We ran r2SCAN meta-GGA on hexagonal Ta₄Ni₃ (P6/mmm) and found that its net magnetic moment is 0.00 μB/atom. When tetragonal Ba₂ScO₄ (I4/mmm) is calculated with r2SCAN, from the optical spectrum, the plasma energy of the free electrons is 1.43 eV. We ran r2SCAN+rVV10 on tetragonal Ga₄SnSb₂Te (I4̄) (temperature: 300) and found that its lattice thermal conductivity in its best direction at 300 K by the Boltzmann equation in r2SCAN is 13.35 W/(m K), its mean lattice thermal conductivity with one isotope of each element at 300 K by the Boltzmann equation in r2SCAN is 13.25 W/(m K), its share of the heat-carrying phonons' scattering that is by four-phonon collisions at 300 K by the Boltzmann equation in r2SCAN is 11.8 %, its free path beyond which half of the heat is carried at 300 K by the Boltzmann equation in r2SCAN is 164.1 nm, its lattice thermal conductivity along a at 300 K by the Boltzmann equation in r2SCAN is 13.35 W/(m K) and its lattice thermal conductivity along b at 300 K by the Boltzmann equation in r2SCAN is 13.35 W/(m K). We ran r2SCAN+rVV10 on rhombohedral Sc₂TeI₂ (R3̄m) and found that its formation energy is -1.32 eV/atom. We ran r2SCANh on LiNb10O18 (P21/c) and found that its volume is 12.2 Å³/atom. When zinc-blende CaTe is calculated with r2SCAN+rVV10, the shear modulus is 3.6 GPa and the Young's modulus is 10.3 GPa. We ran r2SCAN, for the best-conducting or the mean polarisation on stage-1 LiC₆ (wavelength: 633, thickness: 10) and found that its energy of the lowest plasmon for the best-conducting or the mean polarisation is 2.82 eV. When triclinic Sm₄PdO₇ (P1̄) is calculated with HSE06 hybrid DFT (remark: 4f levels left out), the calculated least direct gap is 2.88 eV and the calculated band gap with spin-orbit coupling is 2.75 eV. We ran r2SCAN meta-GGA on the (212) surface plane of triclinic V₁₃Re₂ (P1̄) and found that its surface energy is 2.77 J/m2. We ran AMSET without the carriers' screening of phonons (r2SCAN's bands fitted to HSE06's, with spin-orbit coupling) on tetragonal CaCu₂O₄ (I4₁/a) and found that its share of polar phonons in the pure crystal's scattering of electrons at 900 K is 97 %, its ratio of the best axis's peak power factor with electrons at 900 K by AMSET to the worst axis's at that doping is 1.1, its peak power factor with electrons at 900 K by AMSET along the best axis is 7.8 μW/(cm K²), its conductivity with 10¹⁹ electrons per cm³ at 900 K by AMSET is 5 S/cm and its mobility with 10¹⁹ electrons per cm³ at 900 K by AMSET is 3 cm²/(V s). When the (211) surface plane of cubic ZnO₂ (Pa3̄) is calculated with r2SCAN meta-GGA (remark: may be polar), the surface energy is 1.17 J/m2. When tetragonal AgHg₂AlS₄ (I4̄) is calculated with r2SCAN meta-GGA, the density is 5.86 g/cm³, the energy above competing phases is 27 meV/atom and the cohesive energy is 2.95 eV/atom. We ran r2SCAN meta-GGA on orthorhombic Tb₃ReB₇ (Cmcm) and found that its phonon-limited resistivity at 300 K is 144.5 μΩ cm. We ran strained cells' stresses (r2SCAN+U) on scheelite SrWO₄ (I4₁/a) and found that its longitudinal modulus, as AMSET was given it is 121 GPa. When orthorhombic RbAuPb₂ (Cmcm) is calculated with r2SCAN meta-GGA, the bulk modulus is 24 GPa. When monoclinic InGa₃O₆ (Cm) is calculated with Meep, on r2SCAN with the gap of HSE06, the wire grid's extinction ratio at 193 nm is 9.6 dB and the wire grid's transmittance at 193 nm is 56 %. When the (211) surface plane of Si is calculated with r2SCAN meta-GGA, the surface energy is 1.66 J/m2. In experiments on Si (Fd-3m), the surface energy is 1.24 J/m² (single crystal, solid-vapour). We ran HSE06 with spin-orbit coupling on tetragonal In₂GeTe₄ (I4̄) and found that its excess of the least direct gap over the band gap by HSE06 with spin-orbit coupling is 0.52 eV and its narrowing of HSE06's band gap by spin-orbit coupling is 0.06 eV. We ran r2SCAN+rVV10 on the (112) surface plane of monoclinic TlAgHgSe₃ (Cm) and found that its surface energy is 0.37 J/m2. When orthorhombic Mg₄TeSe₃ (Pmn2₁) is calculated with r2SCAN+rVV10, the bulk modulus is 47 GPa. When monoclinic Sn₅O₆ (P2₁/c) is calculated with r2SCAN+rVV10, the net magnetic moment is 0.00 μB/atom. We ran r2SCAN meta-GGA on orthorhombic ZrTi₂Bi (Cmcm) and found that its formation energy is -0.32 eV/atom. When cubic Mg₆TiO₈ (Fm3̄m) (temperature: 300) is calculated with HSE06 hybrid DFT, the lattice thermal conductivity in its best direction at 300 K by the Boltzmann equation in HSE06 is 11.57 W/(m K), the mean lattice thermal conductivity with one isotope of each element at 300 K by the Boltzmann equation in HSE06 is 11.82 W/(m K), the share of the heat-carrying phonons' scattering that is by four-phonon collisions at 300 K by the Boltzmann equation in HSE06 is 4.4 %, the free path beyond which half of the heat is carried at 300 K by the Boltzmann equation in HSE06 is 40.8 nm, the lattice thermal conductivity along a at 300 K by the Boltzmann equation in HSE06 is 11.57 W/(m K) and the lattice thermal conductivity along b at 300 K by the Boltzmann equation in HSE06 is 11.57 W/(m K). We ran r2SCAN meta-GGA on orthorhombic Mg₂PN₃ (Cmc2₁) and found that its lattice thermal conductivity in its best direction at 300 K by the Boltzmann equation in r2SCAN is 31.35 W/(m K). When cubic MnPt₇ (Fm3̄m) is calculated with r2SCAN+DMFT at 600 K with a fixed double counting (remark: with mostly assumed scattering), the paramagnet's electronic thermal conductivity at 600 K by DMFT is 99.9 W/(m K). When double perovskite Ca₃WO₆ is calculated with G0W0@r2SCAN, the electrons' onset of fast impact ionisation by G0W0 is 9.75 eV, the calculated band gap by G0W0, as the ionisation rates use it is 5.37 eV, the holes' onset of fast impact ionisation by G0W0 is 16.2 eV and the lifetime of electrons 15 eV above the conduction bottom by G0W0 is 1.21 fs. As measured, it has a band gap of 3.6 eV (powder, diffuse reflectance). We ran r2SCAN, of the electrons alone, at long wavelengths on LaAuO3 (Pbcm) and found that its birefringence is 0.449 and its refractive index is 2.293. We ran r2SCAN meta-GGA on hexagonal RbAlP (P6₃/mmc) and found that its net magnetic moment is 0.00 μB/atom. We ran phonons at Γ and the response to a field (r2SCAN) on hexagonal Ba₃Sb₂P (P6̄2m) and found that its static permittivity, as AMSET was given it is 13.3 and its polar phonon's effective energy is 19 meV. We ran Boltzmann equation in r2SCAN on monoclinic Ca₂Zr₃O₈ (C2/m) and found that its share of the lattice thermal conductivity that is tunnelling between modes at 300 K by the Boltzmann equation in r2SCAN is 5.98 %, its ratio of the best direction's lattice thermal conductivity to the worst's at 300 K by the Boltzmann equation in r2SCAN is 1.58, its lattice thermal conductivity in r2SCAN at 300 K in the worst direction is 4.65 W/(m K), its mean width of the phonons, as a share of their frequency, at 300 K by the Boltzmann equation in r2SCAN is 2.06 % and its mean lattice thermal conductivity at 300 K by the Boltzmann equation in r2SCAN is 6.25 W/(m K). When monoclinic Ba₃TaO₆ (C2/m) is calculated with r2SCAN meta-GGA, the volume is 17.5 Å³/atom. When tetragonal La₂SbO (P4/nmm) is calculated with r2SCAN meta-GGA, the volume is 26.0 Å³/atom.